DFT results

## Zr3TiC2Ga2 (P3m1, no. 156)
PET-MAD-S 1.6 (machine-learned potential) results
elastic constant C44: 95.09 GPa
ν_VRH: 0.200
polycrystalline longitudinal elastic wave velocity v_l: 6.452 km/s
aggregate shear-wave velocity V_S: 3.951 km/s
Debye temperature from elastic wave velocities: 513.6 K

## Hg3ZnSe2Te2 (R3m, no. 160)
PET-OMat-S (machine-learned potential) results
volume per atom: 32 Å3/atom

## tetragonal CaTiO3 (I4/mcm), +1.6% uniaxial strain along [100]
evGW@r2SCAN results
calculated smallest valence-to-conduction band gap at the same k-point: 4.935 eV
expt.: unstrained CaTiO3 (orthorhombic perovskite, Pnma): smallest direct gap = 3.5 eV (Gamma-Gamma, approximate)

## SrBiFeTiO6 (R3)
HSE06 results
remark: not the ground state
bulk modulus: 116 GPa

## Sr2Ca2Sb2S (I4/mmm, no. 139), +4.5% shear strain between [001] and [110]
HSE06 results
effective mass of electrons: 0.28 mₑ

## Ta3B2 (P4/mbm, no. 127), -4.5% biaxial strain in the (110) plane, other dimensions held
SG4 results
density of electronic states g(E) within roughly 0.2 eV on either side of the Fermi level: 0.252 states/eV per atom
strain energy: 117.2 meV/atom
direction-averaged in-plane stress σ_ip (positive for tension): -37.29 GPa

## B5N2PAs2 (R3m, no. 160)
MACE-MPA-0 (machine-learned potential) results
lowest optical phonon frequency at Γ (imaginary shown as negative): 99.69 cm-1

## ZrTaAl (P63/mmc)
mBEEF results
density of electronic states g(E) within roughly 0.2 eV on either side of the Fermi level: 0.397 states/eV per atom

## RbTe (P-62m, no. 189), at 2 GPa
r²SCAN results
effective mass of electrons: 0.23 mₑ

## CaIrPd (Imma, no. 74)
r²SCAN results
density of electronic states g(E) within roughly 0.2 eV on either side of the Fermi level: 0.525 states/eV per atom

## rutile TiO2 (P42/mnm)
MACE-MPA-0 (machine-learned potential) results
volume per atom: 11 Å3/atom
expt.: volume = 10.40 Å³/atom (diffraction)

## FeNi (Pm-3m, no. 221)
WC results
density of electronic states g(E) within roughly 0.2 eV on either side of the Fermi level: 1.575 states/eV per atom
average v_F: 2.630 10⁵ m/s
spin polarization around the Fermi energy: -78.64 %
highest spin magnetic moment among all atomic sites: 2.715 μB
expt.: Fe0.5Ni0.5 (alloy, Fm-3m): ordered moment = 2.6 μB (for Fe, neutron diffraction and magnetometry)

## Au7Ag2In2 (C2/m, no. 12), +1% uniaxial strain along [001], other dimensions held
r²SCAN results
density of electronic states g(E) within roughly 0.4 eV on either side of the Fermi level: 0.286 states/eV per atom

## Y2IrCu3 (R-3m, no. 166)
LDA results
density of electronic states g(E) within roughly 0.2 eV on either side of the Fermi level: 0.589 states/eV per atom

## TaCrIr6 (P4/mmm)
PBEsol+DMFT results
long-time d-shell moment in the paramagnet (maximum over sites): 1.449 μB
largest instantaneous d-shell magnetic moment: 2.467 μB
quasiparticle mass enhancement factor m*/m_b: 1.891

## B5AlN4As2 (R3)
PBEsol results
enthalpy of formation: -0.5 eV per atom

## CsNa2P (Fm-3m, no. 225)
MACE-MPA-0 (machine-learned potential) results
lowest optical phonon frequency at Γ (imaginary shown as negative): 97.18 cm-1

## In4AlN4Sb (R3m, no. 160), +1% biaxial strain in the (0001) plane
r²SCAN results
volume per atom: 18 Å3/atom

## Mg4Rh2NiAu (R-3m)
SevenNet-0 (machine-learned potential) results
enthalpy of formation: -0.5 eV per atom

## Pb5GeO8 (P-1, no. 2)
LAK results
median optical excitation energy: 5.609 eV

## C8H8OSe2 (P-1, no. 2), at 1 GPa
HSE06+D3 results
calculated band gap: 2.5 eV

## IrAgNi2Al4 (R-3m, no. 166)
r²SCAN results
bulk modulus: 171 GPa

## anatase-type SnO2
PBEsol results
effective mass of electrons: 0.21 mₑ
expt.: SnO2 (P42/mnm): electron mass = 0.3 m_e (density-of-states)

## AlZn2SbO6 (R3, no. 146), on the lattice of ScZn2SbO6
HSE06 results
remark: doubtful
m_h* (harmonic average over directions): 3.054 mₑ